First-principles data

Ti₂WTa₃C₆ in P-3m1, -1% uniaxial strain parallel to [11-20] | HSE06 hybrid DFT | electronic DOS in a window of about ±0.4 eV centered on the Fermi energy: 0.254 states/eV per atom | E_strain: 1.858 meV/atom | uniaxial stress (tension positive): -5.644 GPa
Ni3Sn-type InTi₃ | r2SCAN meta-GGA | volume: 18.0 A^3/atom
ordered Ti₀.₅Hf₀.₅N in R-3m, at a pressure of 2 GPa | LAK | electronic DOS in a window of about ±0.2 eV centered on the Fermi energy: 0.386 states/eV per atom | mean magnitude of the group velocity on the Fermi surface: 6.503 10⁵ m/s
Y4Au2ZnGa in R-3m | DFT (PBEsol) | ΔH_f: -0.66 eV per atom
IrFe₆V in P4/mmm | DFT (PBEsol) (remark: doubtful) | volume: 11.7 A^3/atom
ordered YP₀.₈Sb₀.₂ in R-3m | r2SCAN meta-GGA | a: 4.060 angstrom | c lattice constant: 50.73 angstrom | crystallographic density D_x: 4.749 g/cm^3 | nearest-neighbor distance averaged over all atoms: 2.855 angstrom
ZnPd₂Ca₂ in Immm | HSE12 | calculated VBM–CBM gap: 0.00 eV
CuNiSr₂As₂ in P-6m2 | MACE-MPA-0 (machine-learned potential) | volume: 22.2 A^3/atom
molybdenum diphosphide (MoP₂) in Cmc2₁ | PBEsol+DMFT | largest persistent d-electron local moment in the paramagnet: 0.051 μB | largest instantaneous d-shell magnetic moment: 1.706 μB | quasiparticle mass enhancement: 1.079
Ni₄CoFe in P2₁/m | DFT (PBEsol) | electronic DOS in a window of about ±0.4 eV centered on the Fermi energy: 1.118 states/eV per atom | spin polarization P close to the Fermi level: -51.57 % | largest local magnetic moment (spin contribution): 2.693 μB
Ga₅Ir₂ in C2/c | PET-OMat-S (machine-learned potential) | lowest Γ-point phonon frequency excluding acoustic modes (imaginary reported as negative): 43.88 cm-1
CrScO₄ in I4₁/amd, relaxed from the Fddd structure | r2SCAN meta-GGA | crystallographic density D_x: 3.798 g/cm^3 | nearest-neighbor distance averaged over all atoms: 1.775 angstrom | a: 6.797 angstrom | c lattice constant: 6.093 angstrom | d_min(Cr–any atom): 1.702 angstrom
PtRuTa₂ in Cmmm, +1.6% uniaxial strain parallel to [001] | DFT (PBEsol) | electronic DOS in a window of about ±0.2 eV centered on the Fermi energy: 0.543 states/eV per atom | E_strain: 2.181 meV/atom | uniaxial stress (tension positive): 3.139 GPa
ZnSc₂LaN in P4/mmm | PBEsol+U+D3(BJ) | lowest Γ-point phonon frequency excluding acoustic modes (imaginary reported as negative): 60.51 cm-1
C6H7NO3 in P21/m, at 3 GPa | r²SCAN+D3(BJ) (remark: doubtful) | directionally averaged hole effective mass (harmonic mean): 2.023 m0
LaPtPO in P4/nmm | MACE-MPA-0 (machine-learned potential) (remark: doubtful: it relaxed to a cell whose proportions differ from the given one's by over 8%; without LO-TO splitting) | highest Γ-point phonon frequency: 417 cm-1
Co₅Fe₂ in Immm | HSE06 hybrid DFT | electronic DOS in a window of about ±0.2 eV centered on the Fermi energy: 0.295 states/eV per atom | spin polarization P close to the Fermi level: -36.28 % | largest local magnetic moment (spin contribution): 3.135 μB
AlAg₂BSe₄ in I-4 | DFT (PBEsol) (remark: doubtful) | directionally averaged hole effective mass (harmonic mean): 0.704 m0
AgCu₂Zn in P4/mmm | DFT (PBEsol) | lowest Γ-point phonon frequency excluding acoustic modes (imaginary reported as negative): 117.5 cm-1
MgB₂GeN₄ in I-42m | SG4 | elastic stiffness c13: 174.9 GPa | elastic stiffness c33: 466.7 GPa | elastic stiffness c44: 166.7 GPa | VRH Poisson's ratio: 0.259 | longitudinal sound speed in the polycrystalline material: 10.12 km s⁻¹ | transverse sound velocity v_t of the polycrystalline aggregate: 5.773 km s⁻¹
Mo₅MgTe₈ in F-43m | HSE06 hybrid DFT | calculated VBM–CBM gap: 0.66 eV
Ta₄HfN₄ in I4/m, using the HfZr₄N₄ cell parameters | r2SCAN meta-GGA | calculated VBM–CBM gap: 0.00 eV
C15 Co₂Sc, FM ordering | DFT-LDA | net spin moment: 0.00 Bohr magnetons per atom
lanthanum indate (LaInO₃) in Pm-3m | HSE06 hybrid DFT | volume: 14.1 A^3/atom [experimental value: LaInO3 (Pnma): volume = 13.97 Å³/atom (295 K, diffraction)]